Simulation summary

- triclinic iron ruthenium fluoride (FeRuF6) [P-1, no. 2]: PBE+U E_form -2.3 eV per atom
- rhombohedral NaBiGe2O6 [R3, no. 146], compare: mixture: PBEsol against the same mixture PBEsol decomposition energy ΔE_decomp (compound minus competing-phase mixture) 101 meV/atom
- trigonal strontium nickel manganese oxide (Sr2NiMnO6) [P-3m1, no. 164]: DFT (r2SCAN) ρ 5.28 g/cm3, energy relative to the most stable decomposition products 27 meV/atom, cohesive energy (E_coh) 5.11 eV per atom
- orthorhombic scandium cobalt carbide (Sc3CoC4) [Immm, no. 71]: DFT (PBE) K0 181 GPa
- orthorhombic cobalt ruthenium phosphide (CoRuP) [Pnma, no. 62]: r2SCAN+rVV10 E_form -0.4 eV per atom
- orthorhombic In3BrCl2 [Cmcm, no. 63]: r2SCAN+rVV10 net spin moment 0.0 Bohr magnetons per atom
- tetragonal barium zirconium titanium oxide (Ba4Zr3TiO12) [P4/mmm, no. 123]: hybrid DFT (HSE06) net spin moment 0.0 Bohr magnetons per atom
- tetragonal barium platinum hydride (Ba2PtH2) [I4/mmm, no. 139]: DFT (r2SCAN) ρ 6.81 g/cm3, energy relative to the most stable decomposition products 99 meV/atom, cohesive energy (E_coh) 3.53 eV per atom
- orthorhombic potassium copper antimonide (K2CuSb) [Cmcm, no. 63], temperature: 300, doping: 18: r2SCAN with spin-orbit coupling mc* (electrons, n = 10¹⁸ cm⁻³, T = 300 K) 0.45 m_0, doping-optimized n-type power factor at room temperature for a 10 fs scattering time 3.6 μW/(cm K²), doping-optimised n-type power factor along the most favourable axis at room temperature for a 10 fs scattering time 7.3 μW/(cm K²), mc* (holes, p = 10¹⁸ cm⁻³, T = 300 K) 1.96 m_0, peak thermoelectric power factor (PF) for holes at room temperature with a constant relaxation time of 10 fs 9.3 μW/(cm K²), p-type PF_max (best axis, 300 K, τ = 10 fs) 15.3 μW/(cm K²)
- Cs2WCl6 [I4/mmm]: r2SCAN+rVV10 volume per atom 29 Å^3/atom; vs experiment: Cs2WCl6 (Fm-3m): volume 29.87 Å³/atom (293 K, diffraction)
- cubic intermetallic NbW3 [Fm-3m, no. 225], nonmagnetic calculation: DFT (r2SCAN) volume per atom 16 Å^3/atom
- cubic CsLiSO4 (lithium caesium sulphate) [F-43m, no. 216]: hybrid DFT (HSE06) net spin moment 0.0 Bohr magnetons per atom
- hexagonal antiperovskite Ba3BiN: hybrid DFT (HSE06) theoretical minimum direct band gap 1.41 eV
- orthorhombic cobalt zinc germanide (CoZnGe) [Cmce, no. 64]: DFT (r2SCAN) ρ 7.57 g/cm3, cohesive energy (E_coh) 3.18 eV per atom, N(EF) 0.797 per eV per atom
- orthorhombic AlGe2O5(OH) [Pnma, no. 62]: G₀W₀@r2SCAN, before the exciton theoretical G0W0 band gap without excitonic effects 5.42 eV
- rhombohedral Ca4OCl6 [R3, no. 146]: DFT (PBE) volume per atom 26 Å^3/atom